Computed values

GeSi5 (space group P3m1) (-2% biaxial strain in the (0001) plane) was studied in GFN1-xTB (tight binding), where its volume equals 21.7 Å³ per atom. Within DFT (PBE), hexagonal GaP is found to have a calculated minimum direct band gap of 1.285 eV. Experiment gives GaP (P63mc) a band gap of 2.19 eV (nanostructure, film, 10 K, photoluminescence excitation). Within PET-OMAD-S (machine-learned potential), BaNbAg2Sb4 (space group P4mm) is found to have a single-crystal elastic constant C44 of 25.13 GPa. Ni3B (space group Pnma) was studied in optB88-vdW, where its average DOS within approximately ±0.4 eV of the Fermi level equals 0.921 states/eV per atom. Within PET-OMat-S (machine-learned potential), Ge3Pb3C2 (space group R3m) is found to have a volume of 22.1 Å³ per atom. ordered W0.5Mo0.5S2 (space group Pmn21) was studied in DFT (r2SCAN) (remark: doubtful: it includes the strain energy of another functional's geometry), where its enthalpy of formation equals -0.75 eV atom⁻¹. Within PBE+D3, MgZnSn2O6 (space group R3) is found to have an average electron effective mass of 0.21 m_e. MgCoPCl (space group I-4m2) was studied in DFT (PBE) (remark: not the ground state), where its density equals 3.430 g/cm^3, its average distance from each atom to its closest neighbor equals 2.403 Å, its a-axis length equals 4.893 Å, its unit cell dimension c equals 12.11 Å and its average distance from the Co site to its 5 nearest neighbors equals 2.504 Å. Within GW (G0W0 from PBE), CsLiSO (space group P3m1) is found to have a calculated minimum direct band gap of 2.478 eV. Within DFT (PBEsol), cubic TiS2 (space group Fd-3m) ((001)-plane biaxial strain: -0.75%) is found to have a volume of 18.4 Å³ per atom. In experiments on unstrained TiS2 (C2/m), the volume is 39.12 Å³/atom (diffraction). Ru2CoNiSi8 (space group Cm) (ε_[010] = -2%, uniaxial) was studied in DFT (PBEsol), where its a-axis length equals 12.50 Å, its unit-cell parameter b equals 3.688 Å, its unit cell dimension c equals 7.056 Å, its density equals 5.578 g/cm^3, its average distance from each atom to its closest neighbor equals 2.310 Å and its shortest Si nearest-neighbour distance equals 2.257 Å. Within optB88-vdW, Li2TiO3 (space group C2/c) (-1.6% biaxial strain in the (001) plane) is found to have an average electron effective mass of 1.02 m_e. MgHgZnTe3 (space group P3m1) (P3m1 ordered phase, 33% dissimilar pairs) was studied in PBEsol+D3, where its calculated band-gap energy equals 0.59 eV. PbWSe4 (space group P2/m) was studied in vdW-DF, where its volume equals 28.4 Å³ per atom. B3N2P (space group P-6m2) was studied in GFN1-xTB (tight binding) (remark: doubtful: it relaxed to a cell whose proportions differ from the given one's by over 8%), where its hole effective mass (harmonic mean over directions) equals 0.163 m_e. Ga2NP (space group P3m1) was studied in MACE-MPA-0 (machine-learned potential), where its Hill-averaged shear modulus GH equals 36.16 GPa, its E_VRH equals 92.04 GPa, its single-crystal elastic constant C11 equals 115.3 GPa, its single-crystal elastic constant C12 equals 40.04 GPa, its single-crystal elastic constant C13 equals 40.32 GPa and its single-crystal elastic constant C33 equals 137.0 GPa. WNb3Si4 (space group Pm) was studied in DFT (PBE), where its enthalpy of formation equals -0.41 eV atom⁻¹. Within GFN1-xTB (tight binding), Ga2AlAs3 (space group P3m1) (P3m1 ordered phase, 17% dissimilar pairs) is found to have a volume of 23.2 Å³ per atom. Within rev-vdW-DF2, Janus SnSSe is found to have a Hill-averaged shear modulus GH of 19.77 GPa, an E_VRH of 49.50 GPa, a single-crystal elastic constant C11 of 108.1 GPa, a single-crystal elastic constant C12 of 30.06 GPa and a single-crystal elastic constant C13 of 15.03 GPa. HfMoN2 (space group P-6m2) was studied in DFT (PBE), where its volume equals 11.0 Å³ per atom. Within DFT (PBEsol), MgCd4O5 (space group Cm) (-1% uniaxial strain along [010]) is found to have a longest O–X distance (X = first-shell neighbor) of 2.193 Å and an average transverse strain of 0.390 %. Pb5C4Ge (space group R3m) was studied in DFT (PBEsol), where its average DOS within approximately ±0.2 eV of the Fermi level equals 0.189 states/eV per atom. SnPb2SeTe2 (space group P-3m1) was studied in DFT (r2SCAN), where its enthalpy of formation equals -0.48 eV atom⁻¹. Within DFT (r2SCAN), Au3La (space group P4/mmm) is found to have a Debye temperature derived from elastic moduli of 114.5 K. Ba2SnTiO6 (space group Amm2) was studied in DFT (PBEsol), where its enthalpy of formation equals -2.76 eV atom⁻¹. Within DFT (PBE), PtNiSi (space group F-43m) is found to have a volume of 14.7 Å³ per atom. La2ZnTiO6 (space group R-3) (-2% biaxial strain in the (0001) plane) was studied in DFT (PBEsol) (remark: doubtful), where its average electron effective mass equals 3.04 m_e. NaZn2In2 (space group I4/mmm) (at the lattice parameters of NaZn2Al2) was studied in optB88-vdW, where its average DOS within approximately ±0.2 eV of the Fermi level equals 0.343 states/eV per atom. WVSe2Te2 (space group P3m1) was studied in rev-vdW-DF2, where its average DOS within approximately ±0.2 eV of the Fermi level equals 0.236 states/eV per atom, its spin polarization near the Fermi level equals -39.93 % and its maximum site-projected spin moment equals 0.796 μB. In3GaO6 (space group R3) (+1.12% shear strain between [0001] and [11-20]) was studied in DFT (PBE) (remark: doubtful), where its hole effective mass (harmonic mean over directions) equals 1.698 m_e. A nanosheet of Pt3S3Te2Se was studied in hybrid DFT (HSE06) (remark: doubtful), where its VBM depth below vacuum equals 5.52 eV. karrooite (MgTi2O5) (space group Cmcm) was studied in DFT (r2SCAN) (remark: doubtful), where its average electron effective mass equals 1.89 m_e.